calcium chloride (Fm-3m, cubic) by SCAN → calculated E_g (direct) 5.369 eV; vs measured: CaCl2 (Pnnm): band gap = 10.5 eV (single crystal, XPS and quantum yield)
N3W2Zr (P-3m1, trigonal) by PBE → atomic volume 11 Å³/atom
CoIr2Si6 (P-3m1) by SevenNet-l3i5 (machine-learned potential) (remark: without LO-TO splitting) → highest optical phonon frequency at Γ 386 cm⁻¹
FeMnSe2 (P-4m2, tetragonal) by LDA → net magnetic moment μ 0.7 μB per atom
double perovskite CrMoO6Sr2 (Fm-3m, cubic) by r²SCAN → unit-cell parameter a 7.817 Å, ρ 5.829 g/cm^3, ⟨d_NN⟩ 2.113 Å
CoPW (Pnma, orthorhombic), -0.5% (001) biaxial strain by PBE (remark: doubtful: the average over energy may be far from the value at the Fermi level itself, and can even change the other way) → density of states within about 0.4 eV of the Fermi energy 0.639 states/eV per atom
Ag6AsP (P4/mmm, tetragonal) by PET-OMAD-S (machine-learned potential) (remark: without LO-TO splitting) → highest optical phonon frequency at Γ 163 cm⁻¹
InKS2 (R-3m, rhombohedral) by rSCAN → m_e* 0.24 m_0
anti-Ruddlesden-Popper Ca4OSb2 (I4/mmm, tetragonal) by PBE → atomic volume 26 Å³/atom; vs measured: volume = 25.53 Å³/atom (diffraction)
Ca122 (I4/mmm, tetragonal), lattice fixed to that of BaFe2As2 by PBEsol → net magnetic moment μ 1.1 μB per atom
Bi2Sb2SeTe5 (Pm, monoclinic) by TPSS → formation energy -0.2 eV atom⁻¹
wurtzite AlN (P63mc), +0.75% biaxial strain in the (0001) plane by r²SCAN (remark: without LO-TO splitting) → highest optical phonon frequency at Γ 735 cm⁻¹; vs measured: AlN (F-43m): highest zone-centre phonon = 646 cm⁻¹ (film, infrared spectroscopic ellipsometry)
CaF2-type platinum dialuminide, +2% (001) biaxial strain by MACE-MPA-0 (machine-learned potential) (remark: without LO-TO splitting) → highest optical phonon frequency at Γ 295 cm⁻¹
Pd3Pt3GeSi2 (P-6) by WC → density of states within about 0.2 eV of the Fermi energy 0.185 states/eV per atom
AlO6ScY2 (P-6m2, hexagonal) by SevenNet-0 (machine-learned potential) → formation energy -3.4 eV atom⁻¹
Al9Ru2 (P2_1/c, monoclinic) by PBE → atomic volume 16 Å³/atom
As5In6N (P31m, trigonal) by PET-OMat-S+D3(BJ) (machine-learned potential) (remark: without LO-TO splitting) → highest optical phonon frequency at Γ 468 cm⁻¹
tetramanganese nitride (P-43m, cubic) by PBEsol (remark: doubtful) → atomic volume 10 Å³/atom; vs measured: Mn4N (Pm-3m): volume = 11.57 Å³/atom (diffraction)
CoNiSi4 (R-3m, rhombohedral), -0.8% (0001) biaxial strain by PET-MAD-S 1.6 (machine-learned potential) → E_strained − E_unstrained 1.740 meV per atom, average in-plane stress (tensile positive) -2.782 GPa
GeSiZr2 (Pmmm, orthorhombic) by PET-MAD-S 1.6 (machine-learned potential) → formation energy -0.6 eV atom⁻¹
Ge2SSe (R-3m, rhombohedral), at a pressure of 2 GPa by PBEsol → ΔV/V_0 -2.650 %
Co2Fe3Ni (P-3m1, trigonal), +2.25% (0001) biaxial strain, out-of-plane dimension fixed by EAM (force field) → E_strained − E_unstrained 14.14 meV per atom, average in-plane stress (tensile positive) 8.379 GPa
Co2Cu3 (R-3m, rhombohedral) by SevenNet-l3i5 (machine-learned potential) (remark: without LO-TO splitting) → highest optical phonon frequency at Γ 328 cm⁻¹
LuO7ScSi2 (C2, monoclinic), -0.8% (010) biaxial strain by B3LYP → calculated VBM–CBM gap 7.0 eV
AlN3ScY (P3m1, trigonal), +1% (0001) biaxial strain by MACE-MPA-0 (machine-learned potential) → E_strained − E_unstrained 3.004 meV per atom, average in-plane stress (tensile positive) 4.098 GPa
As4LaMg4Rb (P2/m, monoclinic) by PBEsol → atomic volume 25 Å³/atom
Nb3O8Zr (I-42m, tetragonal), +1.5% (110) biaxial strain by MACE-MPA-0 (machine-learned potential) (remark: doubtful: the cells may differ in a second way, such as a distortion that only some of them made, so their differences needn't come from the stated change) → atomic volume 11 Å³/atom
MoSeTe, nanosheet, in-plane strain: +1.2%, biaxial by r²SCAN (remark: doubtful) → electron affinity χ 4.6 eV
CdMnSSe (R3m) by HSE06 (remark: not the ground state) → net magnetic moment μ 1.2 μB per atom
BiSb3Te6, nanosheet by GLLB-SC → calculated VBM–CBM gap 1.4 eV
CN2Nb4Ta2 (C2, monoclinic) by PET-OMat-S (machine-learned potential) → atomic volume 14 Å³/atom
N3Sc2Y (Cmcm, orthorhombic) by PBE → incompressibility 179 GPa